Computed values

CdBiO2Cl [P21/m] (+1% uniaxial strain along [001]) was studied in PBE+D3 (remark: doubtful), where its hole effective mass (harmonic mean over directions) equals 1.516 mₑ.
Within GGA-PBE, Lu₂SiO₅ [P2₁/c, no. 14] ((001) biaxial strain, ε = -0.75%) is found to have a longest Si bond length in the first coordination shell of 1.677 angstrom and a lattice strain perpendicular to the (001) planes of 0.678 %.
ScVAs₂ [R3̄m, no. 166] ((0001) biaxial strain, ε = +0.8%) was studied in GGA-PBEsol, where its net spin moment equals 0.4 μB/atom.
Within r²SCAN, LiPtGaCl6 [P-31c] is found to have an E_f of -1.0 eV per atom.
Fe4B3C3O15 [R3] was studied in r²SCAN, where its maximum site-projected spin moment equals 4.030 μB.
NaFeO₂ [C2/m, no. 12] (under biaxial strain of +2% in the (001) plane, other dimensions fixed) was studied in PBEsol+U, where its maximum site-projected spin moment equals 4.139 μB. In the lab, unstrained NaFeO2 (β, Pna21) shows an ordered moment of 4.2 μB (for Fe, 290 K).
Sc₅GaN₆ [C2/m, no. 12] was studied in r²SCAN, where its effective mass of electrons equals 0.28 mₑ.
Au5Hg [P3m1] was studied in PET-OMAD-S (machine-learned potential), where its Hill shear modulus equals 15.86 GPa, its VRH Young's modulus equals 45.88 GPa, its stiffness matrix element C11 equals 160.7 GPa, its stiffness matrix element C12 equals 134.2 GPa, its stiffness matrix element C13 equals 128.4 GPa and its stiffness matrix element C33 equals 169.1 GPa.
Within GGA-PBEsol, V [Im3̄m, no. 229] (under 10 GPa pressure) is found to have an a-axis lattice constant of 2.914 angstrom, a density of 6.836 g/cm^3, a mean NN distance of 2.524 angstrom, a shortest V nearest-neighbour distance of 2.524 angstrom, a longest V bond length in the first coordination shell of 2.524 angstrom and a (V − V_0)/V_0 of -4.559 %. In experiments on V (bcc, Im-3m) at ambient pressure, the density is 6.09 g/cm³ (293 K). In experiments on V (cI2, Im-3m) at ambient pressure, a = 3.028 Å.
Within r²SCAN, fluorite CaF₂ (under biaxial strain of +1% in the (111) plane, other dimensions fixed) (remark: without LO-TO splitting) is found to have a highest optical phonon frequency at Γ of 318 cm⁻¹. Experiment gives unstrained CaF2 (fluorite, Fm-3m) a highest zone-centre phonon of 320 cm⁻¹ (Raman spectroscopy).
Within r²SCAN, GaAlSb₂ [Cm, no. 8] is found to have an a-axis lattice constant of 6.249 angstrom, a unit-cell edge length b of 5.536 angstrom, a lattice constant c of 6.194 angstrom, a density of 6.027 g/cm^3, a mean NN distance of 2.803 angstrom and an interaxial angle β in the conventional cell of 119.0 deg.
Sr₂HfZrO₆ [Amm2, no. 38] was studied in GGA-PBE, where its E_f equals -3.3 eV per atom.
PbSnNF [Amm2, no. 38] was studied in rev-vdW-DF2, where its density equals 7.749 g/cm^3, its mean NN distance equals 2.311 angstrom, its a-axis lattice constant equals 3.597 angstrom, its unit-cell edge length b equals 3.555 angstrom, its lattice constant c equals 12.03 angstrom and its mean bond length between the N site and its 5 nearest neighbours equals 2.516 angstrom.
BaSrHfPbO6 [F-43m] was studied in GGA-PBEsol, where its lowest zone-centre optic mode frequency (negative when imaginary) equals -154.2 cm⁻¹.
PtTiN₂ [R3̄m, no. 166] (under 15 GPa pressure) was studied in GGA-PBEsol, where its a-axis lattice constant equals 3.116 angstrom, its lattice constant c equals 13.92 angstrom, its density equals 11.54 g/cm^3, its mean NN distance equals 2.106 angstrom and its mean bond length between the Pt site and its 6 nearest neighbours equals 2.219 angstrom.
Within GGA-PBEsol, FePt₃Pd₂ [Pmmm, no. 47] is found to have a maximum site-projected spin moment of 3.136 μB.